α-BiB3O6 (C2) | PBEsol (remark: without LO-TO splitting) | top optical phonon: 1457 cm-1; vs observed: highest zone-centre phonon = 1484 cm⁻¹ (single crystal, 300 K, polarized infrared reflectivity)
orthorhombic intermetallic ScTaNi2Ga2 (Pmc21, no. 26) | r2SCAN | volume: 15 Å³/atom
orthorhombic ordered Si0.5Ge0.5 (Pmm2, no. 25), under biaxial strain of +1.6% in the (001) plane | PBE0@PBE | calculated band gap: 1.4 eV; vs observed: Si0.5Ge0.5 (alloy, amorphous): optical gap = 1.43 eV (film, hydrogenated a-Si,Ge:H, about 50 at.% Ge, magnetron sputtered, Tauc plot)
SrSnO3 (Imma) | rigid-ion Morse (force field) | volume: 13 Å³/atom; vs observed: SrSnO3 (Pnma): volume = 13.13 Å³/atom (diffraction)
rhombohedral aluminium oxide (R-3, no. 148), strained +4.5% in shear between [1-100] and [0001] | B3LYP | calculated smallest direct gap: 8.081 eV; vs observed: unstrained Al2O3 (R-3c): band gap = 8.8 eV
trigonal lanthanum yttrium aluminum oxide LaYAl2O6 (P-3m1, no. 164) | MACE-MPA-0 (machine-learned potential) | shear modulus (Hill average): 35.35 GPa | Young's modulus (Hill average): 98.24 GPa | elastic constant C11: 149.6 GPa | elastic constant C12: 137.7 GPa | elastic constant C13: 133.7 GPa | elastic constant C33: 268.8 GPa
gallium antimonide, at 3 GPa | PBEsol | lattice constant a: 6.008 Å | density: 5.864 g/cm³ | mean distance to the nearest neighbour: 2.602 Å | mean distance from the Sb site to its 4 nearest neighbours: 2.602 Å; vs observed: GaSb (cubic, F-43m) at ambient pressure: a = 6.09 Å (single crystal); GaSb (zincblende, F-43m) at ambient pressure: density = 5.62 g/cm³
Ag2CuSn (Fm-3m) | MACE-MPA-0 (machine-learned potential) | energy of formation: 0.1 eV/atom
tetragonal LuYB4C4 (P4/m, no. 83) | r2SCAN | density of states within about 0.2 eV of the Fermi level: 0.165 states/eV per atom
tetragonal GaBP2 (P-4m2, no. 115), constrained to the InBP2 lattice | revPBE | lowest optical phonon at the zone centre (negative if imaginary): 168.9 cm⁻¹
monoclinic rhodium silicide (P21/c, no. 14), under biaxial strain of -2.25% in the (001) plane | PBE | density of states within about 0.2 eV of the Fermi level: 0.113 states/eV per atom | mean in-plane stress, positive in tension: -8.614 GPa
tetragonal rubidium triiodide (I4/mmm, no. 139) | PET-MAD-S 1.6 (machine-learned potential) | energy of formation: -0.9 eV/atom; vs observed: RbI3 (Pnma): formation enthalpy = -82.8 kcal/mol (298 K)
CaLa2BiO6 (R-3) | r2SCAN+rVV10 | calculated band gap: 0.0 eV
indium(III) arsenide, ε_[111] = +1.5%, uniaxial | GFN1-xTB (tight binding) | energy relative to the unstrained cell: 1.002 meV/atom | uniaxial stress, positive in tension: 0.798 GPa
GePb4C5 (R3m) | r2SCAN+rVV10 (remark: doubtful: it includes the strain energy of another functional's geometry) | energy of formation: 1.2 eV/atom
hexagonal praseodymium manganese carbide PrMn3C2 (P6/mmm, no. 191), constrained to the PrRu3C2 lattice | PBE | net moment: 0.9 μB/atom
trigonal ordered Sn0.5Ge0.5 (P3m1, no. 156), (0001) biaxial strain, ε∥ = +2%, ε⊥ = 0 | PBEsol | energy relative to the unstrained cell: 7.909 meV/atom | mean in-plane stress, positive in tension: 2.239 GPa
HfPtS4 (P2/m) | PBE+D3(BJ) | volume: 20 Å³/atom
tetragonal barium bismuth niobium oxide Ba2BiNbO6 (P4/mmm, no. 123) | r2SCAN (remark: doubtful: it includes the strain energy of another functional's geometry) | energy of formation: -2.6 eV/atom
Co2PtPd (P4/mmm) | PBE | volume: 13 Å³/atom
tetragonal PbTiO3 (P4mm) | PBE | lattice constant a: 3.837 Å | lattice constant c: 4.752 Å | density: 7.193 g/cm³ | mean distance to the nearest neighbour: 1.990 Å | shortest distance from Pb to another atom: 2.487 Å; vs observed: a = 3.905, c = 4.152 Å (tetragonal, 298 K), density = 7.9 g/cm³ (single crystal)
zinc-blende chromium antimonide (F-43m, no. 216) | PET-OMat-S (machine-learned potential) | volume: 29 Å³/atom; vs observed: CrSb (P63/mmc): volume = 19.88 Å³/atom (diffraction)
trigonal TiSi5C6 (P3m1, no. 156) | PBEsol | calculated band gap: 0.9 eV
tetragonal intermetallic Ru2Co3Ni3 (P4mm, no. 99) | PBEsol | net moment: 1.1 μB/atom